DFT-r2SCAN gives HfRaS3 in I4/mcm an atomic volume of 25.3 Å^3/atom.
DFT-r2SCAN predicts that AcRaTl2 in P4/mmm has an atomic volume of 38.6 Å^3/atom.
r²SCAN+U predicts that CoF3NiO in Cm has an atomic volume of 11.0 Å^3/atom.
DFT-HSE06 gives RbHS (rubidium hydrogen sulfide) in P21/m an atomic volume of 27.2 Å^3/atom.
r²SCAN+rVV10 gives CaTaO3(OH) in Cm an atomic volume of 12.5 Å^3/atom.
DFT-PBE gives MoTi in Cmmm an atomic volume of 16.0 Å^3/atom.
r²SCAN+rVV10 gives NaZrS2 in R-3m an atomic volume of 19.5 Å^3/atom.
DFT-PBEsol predicts that Pd3Pt2SeZn in Pmm2 has an atomic volume of 15.4 Å^3/atom.
DFT-r2SCAN predicts that Nb3S6Y in R32 has an atomic volume of 20.1 Å^3/atom.
DFT-r2SCAN gives NaO7Rb3V2 in C2/m an atomic volume of 17.5 Å^3/atom.
DFT-r2SCAN gives NaS7SiY3 in P63 an atomic volume of 20.5 Å^3/atom. When it is measured, the volume is 19.64 Å³/atom (diffraction).
DFT-PBEsol gives PtTl2 in I4/mcm an atomic volume of 21.8 Å^3/atom. In experiments on PtTl2 (I4/mcm), the volume is 21.58 Å³/atom (diffraction).
r²SCAN+rVV10 predicts that Cl12SrTa2 in P-4 has an atomic volume of 27.9 Å^3/atom.
DFT-r2SCAN gives CuHg3Mg5 in P-62m an atomic volume of 19.6 Å^3/atom.
DFT-r2SCAN gives Ca2HfO6Ti in P21/c an atomic volume of 11.9 Å^3/atom.
DFT-PBEsol predicts that AlN2PTi4 in P-6m2 has an atomic volume of 12.4 Å^3/atom.